Calculated properties

Formula  Symmetry  System  Functional  Remark  Result  experiment
V2NaH7  Cmcm, No. 63  -  DFT (PBE)  -  formation energy -0.12 eV/atom  -
DyMg7  P4/mmm  no spin  DFT (PBE)  -  shear modulus 22 GPa; Young's modulus 56 GPa  -
H3B7O9  R3, No. 146  -  DFT (PBE)  -  calculated band gap 5.75 eV  -
Mo5Li4F19  C2/c, No. 15  -  r²SCAN+U  -  density 4.22 g/cm³; energy above competing phases 15 meV/atom  -
H4Si6CO12  R-3m, No. 166  -  r2SCAN meta-GGA  -  volume 17.2 Å³/atom  -
BaAgF6  C2/m, No. 12  -  r2SCAN meta-GGA  -  largest atomic moment 0.39 μB  -
ZrY2C2Cl2  R-3m, No. 166  -  DFT (PBE)  -  formation energy -1.30 eV/atom  -
KCuSe  P-6m2  -  r²SCAN+rVV10  -  formation energy -0.80 eV/atom  -
TlAl2PS6  I4/mcm  -  r²SCAN+rVV10  -  bulk modulus 19 GPa  -
CsCoO2  Pna21  -  r²SCAN+U  -  volume 18.1 Å³/atom  -
In2NaF7  C2, No. 5  -  r2SCAN meta-GGA  -  calculated least direct gap 4.50 eV  -
potassium diselenide (K2Se2)  P-62m, No. 189  -  HSE06 hybrid DFT  -  calculated least direct gap 2.23 eV  -
CuFe3K2As4  Ima2, No. 46  -  r²SCAN+rVV10  -  volume 20.9 Å³/atom  -
zirconium nitride chloride (ZrNCl)  P2_13, No. 198  -  G₀W₀@r²SCAN  -  calculated excess of the least direct gap over the band gap by G0W0, before the exciton 0.45 eV  -
Ni2Sm4CaB6  R-3m, No. 166  compare: mixture  PBEsol against the same mixture  -  energy in PBEsol above the mixture of its competing phases 24 meV per atom  -
IrEuSb  Pnma, No. 62  -  r2SCAN meta-GGA  -  formation energy -0.81 eV/atom  -
LiNa8Te  Cmcm, No. 63  -  DFT (PBE)  -  volume 34.0 Å³/atom  -
Cu6BaAs2  P4/mmm, No. 123  -  r2SCAN meta-GGA  -  magnetic moment 0.00 μB/atom  -
SnPb4Se5  R-3m, No. 166  -  r²SCAN+rVV10  -  shear modulus 31 GPa; Young's modulus 78 GPa  -
ordered K0.5Na0.5BaF3  P2_1/m, No. 11  -  r2SCAN meta-GGA  -  volume 19.4 Å³/atom  -
NbHf2O6Br  P1, No. 1  -  HSE06 hybrid DFT  -  calculated least direct gap 2.19 eV  -
B2 TlTm  -  -  DFT (PBE)  4f moments left out  magnetic moment 0.00 μB/atom  -
Ga4FeN5  Cmc2_1, No. 36  -  r²SCAN+rVV10  -  magnetic moment 0.00 μB/atom  -
LuBa2SbO6  Fm-3m, No. 225  -  r²SCANh  -  volume 14.5 Å³/atom  -
LaEuTi2O6  Imm2  -  r2SCAN meta-GGA  -  density 6.67 g/cm³; energy above competing phases -14 meV/atom; cohesive energy 6.76 eV/atom; states at Fermi level 0.34 per eV per atom  -
Mn2PrNaO6  Cmmm, No. 65  -  r2SCAN meta-GGA  -  spin polarisation of a current along its best direction 0.0 %; largest altermagnetic splitting 0.00 eV; mean altermagnetic splitting 0.000 eV; lead of the best altermagnetic order over the best other -21.9 meV per magnetic atom  -
InTh  P4/mmm, No. 123  -  r2SCAN meta-GGA  -  volume 28.5 Å³/atom  InTh (Pbcm): volume 29.22 Å³/atom (diffraction)
Au2Ni2Cu3O8  P-1, No. 2  -  r²SCAN+U  -  density 7.03 g/cm³; energy above competing phases 76 meV/atom  -
CaKP  F-43m, No. 216  -  HSE06 hybrid DFT  -  calculated least direct gap 2.40 eV  -
VKBr3  Pnma, No. 62  -  r²SCAN+rVV10  -  density 3.85 g/cm³; energy above competing phases -3 meV/atom; cohesive energy 3.63 eV/atom  -
Pt2CeB2  Fddd, No. 70  -  r2SCAN meta-GGA  the magnetic order is undecided  magnetic moment 0.00 μB/atom  -
HfMgAg2O4  C2/c, No. 15  -  DFT (PBE)  -  calculated band gap 1.89 eV  -